1. ordered NbAs₀.₂₅P₀.₇₅ [C2, #5], +1% biaxial strain in the (010) plane: DFT (PBEsol) calculated band gap 0.00 eV
2. lonsdaleite germanium, at 1.5 GPa: GFN1-xTB (tight binding) lowest optical phonon frequency at Γ (imaginary shown as negative) 47.14 cm^-1
3. MoH6 [Im-3m]: r2SCAN meta-GGA calculated band gap 0.00 eV
4. Fe₄C [Pm3̄m, #221], no spin: DFT (PBE) V/N 10.1 A^3/atom
5. YCrO3 [Pnma]: r2SCAN meta-GGA highest spin moment of any atom 2.790 μB; vs lab value: ordered moment 2.45 μB (for Cr, at 12 K, by neutron diffraction, on a powder)
6. ordered Ga₀.₅Al₀.₅P₀.₅As₀.₅ [R3m, #160], -0.5% biaxial strain in the (11-20) plane: rSCAN calculated band gap 1.57 eV
7. Co3Pd [R-3m], -3% biaxial strain in the (0001) plane: EAM (force field) V/N 11.8 A^3/atom
8. Cr₂WB₃ [C2/m, #12]: SevenNet-0 (machine-learned potential) (remark: without LO-TO splitting) highest phonon wavenumber at q = 0 (without LO–TO splitting) 770 cm^-1
9. GaInZnTe₄ [C2, #5], +1.5% biaxial strain in the (001) plane: HSE06@PBE calculated Eg^dir 1.485 eV
10. Pd3P2S8 [P-3m1], -1% biaxial strain in the (0001) plane: PBE+D3(BJ) static relative permittivity 8.3
11. Cu₃In₃Sb₂ [Pmm2, #25]: revPBE density of states within about 0.2 eV of the Fermi energy 0.432 states/eV per atom
12. Zn₅HgS₆ [P3m1, #156]: DFT (PBEsol) electron effective mass 0.15 mₑ
13. InCd [Pmmn, #59], -4.5% biaxial strain in the (001) plane: DFT (PBEsol) longest center-to-vertex distance in the In coordination polyhedron 3.710 Å, perpendicular strain ε⊥ along the (001) normal 9.447 %
14. zinc chromite [I4₁/amd, #141], +2.25% biaxial strain in the (001) plane: rigid-ion Morse (force field) V/N 10.6 A^3/atom; vs lab value: unstrained ZnCr2O4 (Fd-3m): volume 10.32 Å³/atom (298 K, diffraction)
15. Bi₇As₃ [Cm, #8], -3% biaxial strain in the (010) plane: DFT-LDA E_strained − E_unstrained 14.21 meV/atom, direction-averaged in-plane stress σip (positive for tension) -2.597 GPa
16. zinc metasilicate [Cm, #8]: HSE03 calculated Eg^dir 2.496 eV
17. AgScSTe [Pmm2, #25]: r2SCANh calculated band gap 0.72 eV
18. Hf₂ScRbO₆ [Amm2, #38], at 7.5 GPa: r2SCAN meta-GGA length of lattice vector a 8.061 Å, cell parameter along the b axis 5.619 Å, lattice constant c 5.825 Å, mass per unit volume 7.343 g/cm3, average nearest-neighbor distance 2.076 Å, minimum distance from Hf to its nearest neighbors 1.997 Å
19. PdCo₆ [C2/m, #12], -1% biaxial strain in the (100) plane: WC net spin moment 1.47 μ_B/atom
20. Sn2SSe3 [P-3m1], P-3m1 order with 25% unlike pairs: r2SCAN+D3(BJ) (remark: doubtful: it includes the strain energy of another functional's geometry) relative energy E_rel (reference: P3m1 ordering) 0.186 meV/atom
21. Al₂Sc₃InN₆ [P3m1, #156], on the lattice of InGa3Al2N6: BLYP (remark: doubtful) electron effective mass 1.19 mₑ
22. ordered W₀.₅Mo₀.₅SSe [P3m1, #156], +1.5% biaxial strain in the (0001) plane: GFN1-xTB (tight binding) V/N 18.6 A^3/atom
23. GaYN₂ [P4/mmm, #123]: PET-OMat-S (machine-learned potential) VRH shear modulus G 106.4 GPa, aggregate Young's modulus Y (VRH) 256.8 GPa, c11 309.3 GPa, c12 43.19 GPa, c13 82.26 GPa, c33 281.1 GPa
24. WMoS3Se [P3m1], at 2 GPa: PBE+D3(BJ) relative volume variation -3.277 %